Crystal, Symmetry, Case, lab value, Functional, Remark, Result
CaTiMoO6, P312, "+2% uniaxial strain along [0001], other dimensions held", -, r²SCAN, -, "energy relative to the unstrained cell 1.418 meV/atom; uniaxial stress, positive in tension 2.260 GPa"
Cu2FCl, P4/mmm, at 4 GPa, -, r²SCAN, -, volume 13 Å³ per atom
ReMoSe2S2, P3m1, -, -, PBE+D3(BJ), -, formation energy -0.5 eV per atom
SnPtSe4, -, 2D sheet, -, GGA-PBEsol, -, lattice constant a 3.756 Å; lattice constant b 6.491 Å; mean distance to the nearest neighbour 2.538 Å; height between the outermost atoms 2.998 Å; shortest distance from Se to its first shell of neighbours 2.508 Å; longest distance from Se to its first shell of neighbours 2.702 Å
LiNaBr2, P4/mmm, -, -, HSE06@PBE, -, computed band gap 3.9 eV
PtNi3Si4, R3, -1.5% biaxial strain in the (0001) plane, -, GGA-PBE, -, volume 12 Å³ per atom
Sr2ZrPbO6, P4/mmm, -, -, GGA-PBEsol, doubtful, hole mass (harmonic mean over directions) 1.237 m_e
MgZnNI, R3m, at 12 GPa, -, PBE+D3(BJ), -, volume 15 Å³ per atom
Sr5NiV4O14, P1, -, -, PBE+U, -, formation energy -2.8 eV per atom
GaBNSb, R3m, -, -, rVV10, -, volume 16 Å³ per atom
cubic BaTiO3, Pm-3m, +2.25% shear strain between [110] and [001], -, PBE0, doubtful: it includes the strain energy of another functional's geometry, energy relative to the unstrained cell 2.845 meV/atom
SiC, P-6m2, -, -, GGA-PBE, -, density of states within about 0.2 eV of the Fermi level 0.285 states/eV per atom; mean Fermi velocity 10.77 10⁵ m/s; energy relative to the R3m structure 1302 meV/atom
AgInCuSn, Pm, -, -, GGA-PBE, -, density of states within about 0.2 eV of the Fermi level 0.348 states/eV per atom
Ru2P3, P63/mmc, -, -, MACE-MPA-0 (machine-learned potential), without LO-TO splitting, highest zone-center phonon 267 cm⁻¹
alpha-MgSO4, -, -1.5% biaxial strain in the (001) plane, "MgSO4 (Cmcm): a = 5.175, b = 7.876, c = 6.495 Å (300 K, neutron powder diffraction, on the paper's own axes); unstrained MgSO4 (orthorhombic, Cmcm): density 2.96 g/cm³", r²SCAN, -, lattice constant a 5.094 Å; lattice constant b 7.757 Å; lattice constant c 6.502 Å; density 3.111 g/cm³; mean distance to the nearest neighbour 1.554 Å; shortest distance from Mg to its first shell of neighbours 1.992 Å
TaVO5, I4mm, at 4 GPa, -, GGA-PBEsol, -, computed band gap 0.1 eV
ScAlB2N4, P1, P1 order with 56% unlike pairs, -, MACE-MPA-0 (machine-learned potential), "doubtful: the cells may differ in a second way, such as a distortion that only some of them made, so their differences needn't come from the stated change", formation energy -1.3 eV per atom
O3-NaCoO2, -, -, -, MACE-MPA-0 (machine-learned potential), -, volume 10 Å³ per atom
BaZrPb2Se7, Imma, -, -, SevenNet-l3i5 (machine-learned potential), -, lowest optical phonon at the zone centre (negative if imaginary) -77.11 cm⁻¹
2H-WSe2, -, -2.4% biaxial strain in the (0001) plane, "unstrained WSe2 (2H, P63/mmc): band gap 1.2 eV", PBE+D3(BJ), -, computed band gap 0.9 eV
YSc2AlN4, R3m, -, -, PET-OMAD-S (machine-learned potential), -, shear modulus (Hill average) 126.6 GPa; Young's modulus (Hill average) 312.4 GPa; elastic constant C11 373.7 GPa; elastic constant C12 120.6 GPa; elastic constant C13 90.59 GPa; elastic constant C33 410.9 GPa
InGaAlN3, Cmc21, at 10 GPa, -, MACE-MPA-0 (machine-learned potential), -, volume 12 Å³ per atom
Pb2SbNbO6, Amm2, +2% biaxial strain in the (010) plane, -, MACE-MPA-0 (machine-learned potential), -, volume 20 Å³ per atom
Mn2Rh2SbPb3, Pm, -, -, vdW-DF2, -, computed band gap 0.0 eV